{"compound": "HfZr2TiS8", "space_group": "Amm2", "system": "sheet, 2 layers", "method": "optB86b-vdW", "remark": "doubtful", "valence band maximum below the vacuum level [eV]": 6.52}
{"compound": "PdIn", "space_group": "#166", "system": "Sn dopant on an In site, 1 in 16", "method": "GGA-PBEsol", "lattice parameter along the a axis [Å]": 3.111, "cell parameter along the c axis [Å]": 12.73, "average distance from the dopant site to its 12 nearest neighbors [Å]": 2.945, "ΔV_atom/V_atom [%]": 0.147}
{"compound": "BiOBr", "system": "Sn dopant on a Bi site in a sheet, 1 in 8", "method": "HSE06@PBE", "net μ_spin per cell [Bohr magnetons]": 1, "largest on-site spin moment [Bohr magnetons]": 0.262}
{"compound": "ScGaO3", "space_group": "Pnma", "system": "(001) surface, 7.5 Å film", "method": "MACE-MPA-0 (machine-learned potential)", "specific surface energy [J m⁻²]": 1.39}
{"compound": "In4AlGaN6", "space_group": "#8", "system": "neutral In vacancy (site 1 of 4), 36-atom cell", "method": "GGA-PBE", "net μ_spin per cell [Bohr magnetons]": 3, "largest on-site spin moment [Bohr magnetons]": 0.487}
{"compound": "Ge5SiN8", "space_group": "I-4", "system": "neutral Ge vacancy (site 1 of 2), 28-atom cell", "method": "GGA-PBE", "theoretical largest eigenvalue gap in the neighborhood of the Fermi level [eV]": 1.210, "theoretical energy gap between occupied and unoccupied states [eV]": 0.000}
{"compound": "ε-TaN(10-10)", "space_group": "#189", "system": "12.0 Å film", "method": "GGA-PBEsol", "remark": "doubtful: the k-mesh, or the interpolation on it, may be too coarse", "electronic density of states near the Fermi level (within about 0.2 eV) [states/eV per atom]": 0.354}
{"compound": "Ga2Al2P3As(010)", "space_group": "#8", "system": "5.9 Å film", "method": "GGA-PBE", "E_vac − E_CBM [eV]": 4.98}
{"compound": "ordered Mg0.5Cd0.5Cl2", "space_group": "#12", "method": "PBE+D3(BJ)", "lowest ω_opt(Γ) (< 0 if imaginary) [1/cm]": 70.27}
{"compound": "SnGe3N2Br2", "system": "free-standing 2D crystal", "method": "GGA-PBE", "remark": "doubtful", "E_vac − E_CBM [eV]": 4.51}
{"compound": "C", "system": "substitutional F atom in a sheet, 1 in 32", "method": "GGA-PBEsol", "lattice parameter along the a axis [Å]": 2.458, "z_max − z_min of the atomic positions [Å]": 1.995, "average distance from the dopant site to its 3 nearest neighbors [Å]": 2.025, "relative variation of the area per atom [%]": -2.202}
{"compound": "MgAg", "space_group": "R-3m", "method": "EAM (force field)", "remark": "doubtful: it relaxed to a cell whose proportions differ from the given one's by over 8%", "atomic volume [Å3/atom]": 19.5, "lab value": "MgAg (Pm-3m): volume = 16.85 Å³/atom (diffraction)"}